When a neutral Ag vacancy (site 1 of 4) in Ag3AsO4 (P-1) (32-atom cell) is calculated with r2SCAN+D3(BJ), the calculated largest eigenvalue gap in the neighborhood of the Fermi level is 0.549 eV and the calculated gap between the highest occupied and lowest unoccupied levels is 0.000 eV. Measurements on undoped Ag3AsO4 (P-43n) find a band gap of 1.55 eV (powder, diffuse reflectance).